DFT results

hybrid DFT (HSE06) run on FeP4 (C2221) finished: calculated band gap = 1.85 eV; vs experiment: FeP4 (monoclinic, P21/c): band gap = 0.32 eV (300 K, thermal gap, twice the resistivity activation energy, resistivity vs temperature)
r²SCAN+rVV10 run on BeS (P42/mnm) finished: calculated band gap = 3.66 eV; vs experiment: BeS (F-43m): band gap = 5.5 eV
hybrid DFT (HSE06) run on Ba2BiTaO6 (R-3) finished: calculated band gap = 3.62 eV; vs experiment: Ba2BiTaO6 (R-3): band gap = 3.2 eV (film, 40 nm, optical absorption)
DFT (r2SCAN) run on AgScS2 (Fd-3m) finished: calculated band gap = 1.55 eV
DFT (r2SCAN) run on Sc2S3 (C2/m) finished: calculated band gap = 0.90 eV; vs experiment: Sc2S3 (Fddd): band gap = 2.8 eV
r²SCAN+U run on Cu2NiTiO4 (P2/m) finished: calculated band gap = 1.20 eV
hybrid DFT (HSE06) run on SnTa2MoSe3S3 (No. 2) finished: calculated band gap = 0.89 eV
TASK run on Ga9As8N (No. 1) finished: calculated band gap = 0.83 eV